Cu3Au-type PtCu3 was studied in PET-OMATPES (a learned potential that was trained on r²SCAN), at its own relaxed structure and not DFT's, where its formation energy per atom equals -0.17 eV per atom. When PtCu3 (Pm-3m) is measured, the formation enthalpy is -43.19 kJ/mol (powder, direct synthesis calorimetry).
Within HSE06+D3, cubic perovskite KZnF3 is found to have a formation energy per atom of -2.75 eV per atom.